SnGeSeTe (space group Pm, no. 6), two-dimensional crystal, 1 monolayer by HSE06@PBE (remark: doubtful) => EA 3.19 eV
ferroelectric lithium niobate (space group R3c, no. 161), (11-20) surface plane, 5.1 Å slab by DFT (LDA) => EA 3.38 eV [measured: LiNbO3 (R3c): electron affinity 1.5 eV]
3R-MoS2 (space group R3m), sheet, 2 layers by r²SCAN+D3(BJ)-ATM (remark: doubtful) => EA 4.39 eV [measured: MoS2 (P63/mmc): electron affinity 4 eV]
ordered AlP<sub>0.5</sub>As<sub>0.5</sub> (space group R3m, no. 160), (11-20) surface plane, 13.8 Å slab by revTPSS => EA 4.65 eV
bismuth bromide, two-dimensional crystal by DFT-PBE => EA 4.31 eV
LiCuO<sub>2</sub> (space group C2/m, no. 12), (100) surface plane, 7.5 Å slab by HSEsol (remark: doubtful: the step to a band edge, which was taken from another method's bands, may not hold here) => EA 5.46 eV
GaTe, sheet by PBE+D3 => EA 3.46 eV
ordered GeSe<sub>0.5</sub>Te<sub>0.5</sub> (space group Pmc2<sub>1</sub>, no. 26), two-dimensional crystal, 1 monolayer by DFT (LDA) => EA 3.72 eV
ZrSnS<sub>4</sub> (space group P2/m, no. 10), two-dimensional crystal, 3L by revPBE => EA 6.36 eV
niobium nitride (space group I4<sub>1</sub>md, no. 109), (110) surface plane, 5.1 Å slab by DFT-PBEsol => EA 2.94 eV
Bi<sub>5</sub>SbTe<sub>9</sub>, two-dimensional crystal by DFT-PBEsol => EA 4.42 eV
Pb3SSe2 (space group Immm), (010) surface, 6.0 Å film by DFT-PBEsol => EA 3.17 eV
body-centered tetragonal zinc oxide, (100) surface plane, 11.0 Å slab by DFT (LDA) => EA 4.66 eV [measured: ZnO (phase not stated): electron affinity 4.1 eV (from conduction band level)]
Sc<sub>2</sub>In<sub>2</sub>AlN<sub>5</sub> (space group Imm2, no. 44), (010) surface plane, 6.8 Å slab by optB88-vdW => EA 3.45 eV
NaCl-type tin selenide, (001) surface plane, 8.9 Å slab by DFT (LDA) => EA 4.09 eV [measured: SnSe (orthorhombic (GeS-type, Pnma)): electron affinity 4.03 eV ((100) face, photoemission plus optical absorption)]
ScInO<sub>3</sub> (space group R3c, no. 161), (11-20) surface plane, 8.1 Å slab by DFT-PBEsol => EA 4.50 eV
W2S3Se, neutral Se-on-S antisite (site 2 of 3) in a sheet, 36-atom cell by revPBE (remark: doubtful) => EA 3.21 eV
orthorhombic NaO4Cl (space group Cmcm), (001) surface, 3.6 Å film by PW91 => EA 1.46 eV
ordered In<sub>0.5</sub>Ga<sub>0.5</sub>Se, two-dimensional crystal by DFT-r2SCAN (remark: doubtful) => EA 3.54 eV
phosphorus, Sb<sub>P</sub> defect in a sheet, substitution level 1/32 by DFT-PBEsol (remark: doubtful) => EA 4.40 eV
In<sub>2</sub>NAs (space group Pmn2<sub>1</sub>, no. 31), (100) surface plane, 5.8 Å slab by DFT-HSE06 => EA 4.29 eV
Al<sub>3</sub>PAs<sub>2</sub> (space group I-4m2, no. 119), (100) surface plane, 9.9 Å slab by DFT-HSE06 => EA 4.46 eV
NaBaP (space group P-62m, no. 189), (10-10) surface plane, 13.6 Å slab by B3LYP => EA 1.31 eV
BiSbTe<sub>3</sub> (space group R3m, no. 160), two-dimensional crystal, 3L by PBE0@PBE (remark: doubtful) => EA 4.00 eV